DFT results

compound	symmetry	system	method	remark	result	observed
rutile VO2	P42/mnm	-	SCAN	-	density of states within about 0.4 eV of the Fermi level 0.442 states/eV per atom; spin polarisation near the Fermi level 98.99 %; largest spin moment on one atom 1.111 μB	-
MoTiN<sub>2</sub>	P3m1, No. 156	-	DFT (LDA)	doubtful: it includes the strain energy of another functional's geometry	formation energy -1.39 eV/atom	-
Hf4SeS3Te4	-	sheet	PET-OMAD-S (machine-learned potential)	-	formation energy -1.16 eV/atom	-
CsSbO<sub>2</sub>(001) surface	C2/c, No. 15	7.1-Å-thick slab	BLYP+D3	-	ionization energy 3.71 eV	-
Hf<sub>4</sub>Se<sub>3</sub>S<sub>5</sub>	Cm, No. 8	-	PBE+D3(BJ)	-	mean spacing of the layers 5.932 Å	-
TiAu2	I4/mmm	-	DFT (PBEsol)	-	lattice constant a 3.412 Å; lattice constant c 8.458 Å; density 14.90 g/cm³; mean distance to the nearest neighbour 2.787 Å; shortest distance between two atoms 2.787 Å	a = 3.43 Å
Bi<sub>2</sub>Pb<sub>2</sub>Te<sub>5</sub>	Cm, No. 8	-	rev-vdW-DF2	-	computed gap between filled and empty levels 0.125 eV	-
TiGeN<sub>2</sub>O	Cm, No. 8	C substituting for N (4-fold site), 8.33% C substitution	DFT (PBEsol)	-	net spin moment of the cell 1 μB; largest spin moment on one atom 0.180 μB	-
TaAs<sub>2</sub>(100) surface	C2/m, No. 12	4.1-Å-thick slab	DFT (PBEsol)	-	surface energy 1.30 J/m2	-
AlGaInAs<sub>3</sub>	Imm2, No. 44	-	DFT (LDA)	-	computed band gap 0.17 eV	-
NbZr<sub>3</sub>Hf<sub>2</sub>N<sub>6</sub>	P2/m, No. 10	-	DFT (r2SCAN)	-	density of states within about 0.4 eV of the Fermi level 0.308 states/eV per atom	-
CrB-type YSi	Cmcm	-	DFT (PBE)	-	lattice constant a 4.277 Å; lattice constant b 10.55 Å; lattice constant c 3.838 Å; density 4.486 g/cm³; mean distance to the nearest neighbour 2.729 Å; shortest distance between two atoms 2.506 Å	a = 4.25, c = 3.83 Å (on the paper's own axes), density = 4.54 g/cm³ (BCr type)
CrRe<sub>2</sub>	P-3m1, No. 164	-	PW91	doubtful	mean Fermi velocity 4.296 10⁵ m/s	-
Cd<sub>3</sub>S<sub>2</sub>Te	P-3m1, No. 164	-	MACE-MPA-0 (machine-learned potential)	-	volume 23.4 Å³/atom	-
SnSi<sub>2</sub>Ge<sub>3</sub>(010) surface	Imm2, No. 44	H-terminated 6.1 Å slab	DFT (PBEsol)	-	computed band gap 0.91 eV	-
W<sub>2</sub>Se<sub>3</sub>Te	C2/m, No. 12	isolated sheet, layer count 1	vdW-DF-cx	-	hole mass (harmonic mean over directions) 0.507 m_e	-
TiTa2Co9	P3m1	-	DFT (PBE)	-	density of states within about 0.4 eV of the Fermi level 1.319 states/eV per atom; spin polarisation near the Fermi level -32.15 %; largest spin moment on one atom 1.491 μB	-
orthorhombic CoP(100) surface	-	10.0-Å-thick slab	MACE-MPA-0 (machine-learned potential)	-	surface energy 2.07 J/m2	-
LaCoSi	P4/nmm	neutral Co-on-Si antisite, 24-atom cell, from the pure elements	DFT (r2SCAN)	doubtful: it includes the strain energy of another functional's geometry	formation energy 3.28 eV	-
BiSbMnFeO<sub>6</sub>	R3, No. 146	-	DFT (PBEsol)	-	formation energy -1.38 eV/atom	-
ZnCdS<sub>2</sub>(11-20) surface	P3m1, No. 156	8.0-Å-thick slab	DFT (PBE)	-	mean distance to the nearest neighbour 2.361 Å; distance between the film's outermost nuclei 6.628 Å; shortest distance between two atoms 2.272 Å	-
Ti2NbN3	I4/mmm	(001) surface, 12.8 Å film	r2SCAN+rVV10	-	density of states within about 0.2 eV of the Fermi level 0.480 states/eV per atom	-
Ta<sub>3</sub>Si<sub>2</sub>Ge<sub>4</sub>	C2, No. 5	-	DFT (r2SCAN)	-	density of states within about 0.4 eV of the Fermi level 0.292 states/eV per atom	-
ZnSe	-	(110) film, about 8 Å thick, with O for the outermost Se	DFT (PBEsol)	-	ionization energy 5.46 eV	-
NiFeSb	R3m	Au substituting for Ni, 1 in 8	DFT (PBEsol)	-	computed gap between filled and empty levels 0.000 eV	-
GaIn<sub>4</sub>Sb<sub>5</sub>(100) surface	I-4m2, No. 119	7.0-Å-thick slab	DFT (r2SCAN)	-	ionization energy 4.76 eV	-
1T-Nb2CS2	P-3m1	sheet, 2 layers	PBE+D3(BJ)	-	work function 5.55 eV	-
MnBi2Te4	-	Sn substituting for Bi in a sheet, 12.5% Sn	hybrid DFT (HSE06)	-	computed widest gap near the Fermi level 0.655 eV; computed gap between filled and empty levels 0.000 eV; net spin moment of the cell 19 μB; largest spin moment on one atom 4.489 μB	-
MoSSe	Cm, No. 8	isolated sheet, 5-layer-thick film	HSE06@PBE	-	computed band gap 1.27 eV	MoSSe (Janus 1H monolayer, P3m1): optical gap = 1.75 eV (monolayer, 77 K, photoluminescence)
AuPd	R-3m, No. 166	neutral H in an interstitial position, Au-rich environment, 32 atoms per supercell	MACE-MPA-0 (machine-learned potential)	-	formation energy -0.21 eV	-
Si<sub>2</sub>CGe(100) surface	Pmn2<sub>1</sub>, No. 31	6.7-Å-thick slab	DFT (r2SCAN)	-	ionization energy 5.19 eV	-
hexagonal close-packed Ni(0001) surface	-	16.1-Å-thick slab	DFT (r2SCAN)	doubtful: the cells may be in different spin or electronic states, so their differences needn't come from the stated change	work function 4.93 eV	Ni (Fm-3m): work function = 5.01 eV (outgassed surface, photoelectric threshold)